Simulation summary

We ran QSGW on rocksaline MgWN₂ and found that its calculated smallest direct gap is 2.537 eV.
When O1 Se3 Te1 in #1 (+1.5% isotropic strain within the (001) plane) is calculated with r²SCAN, the calculated smallest direct gap is 1.471 eV.
We ran HSE on KTlCl4 in I41/a (+4.5% biaxial strain in the (100) plane) and found that its calculated smallest direct gap is 3.809 eV, its energy relative to the unstrained cell is 4.621 meV/atom and its mean in-plane stress, positive in tension is 0.504 GPa.
We ran LDA on Si3Ge4 in C2/m (at 4 GPa) and found that its calculated smallest direct gap is 0.828 eV.
When BaSrPb2S4 in P2/m is calculated with HSE, the calculated smallest direct gap is 2.436 eV.
We ran HSE06+D3 on 1T-HfSe2 in P-3m1 (+1.12% shear strain between [11-20] and [1-100]) and found that its calculated smallest direct gap is 2.148 eV, its energy relative to the unstrained cell is 0.134 meV/atom and its shear stress is 0.549 GPa. Experiment gives unstrained HfSe2 (1T, P-3m1) a smallest direct gap of 2.02 eV (reflectivity).
When Al1 Cu1 Si1 Te4 in #82 (-2% isotropic strain within the (001) plane) is calculated with M06-HF, the calculated smallest direct gap is 6.858 eV.
When Sr2ZrSnO6 in C2/m (on the lattice of Sr2ZrTiO6) is calculated with GGA-PBEsol, the calculated smallest direct gap is 4.404 eV.
We ran SG4 on Ba5 Hf4 O13 in #139 ([001] axis strained uniaxially by -2%) and found that its calculated smallest direct gap is 3.590 eV.
When As1 Cs1 K1 Na1 in #164 (in the CsKNaP lattice) is calculated with HSE, the calculated smallest direct gap is 1.023 eV.
We ran HSE on RbInTe in Cmcm (on the lattice of KInTe) and found that its calculated smallest direct gap is 0.512 eV.
When Cd1 O6 Sn1 Zn3 in #160 ([1-100]–[0001] shear strain: +2.25%) is calculated with HSE, the calculated smallest direct gap is 1.309 eV.
When Ag2 Hf1 O6 Te1 in #225 is calculated with GW (G₀W₀@HSE06), the calculated smallest direct gap is 3.900 eV.
When Ge1 Mg1 O6 Te1 in #149 is calculated with HSE, the calculated smallest direct gap is 4.761 eV.
We ran GGA-PBEsol on Gd2S3-type yttrium oxide (-0.8% isotropic strain within the (001) plane) and found that its calculated smallest direct gap is 2.645 eV. Measurements on unstrained Y2O3 (Ia-3) find a band gap of 5.8 eV.
When F4 O2 Os1 in #169 is calculated with LDA, the calculated smallest direct gap is 2.042 eV.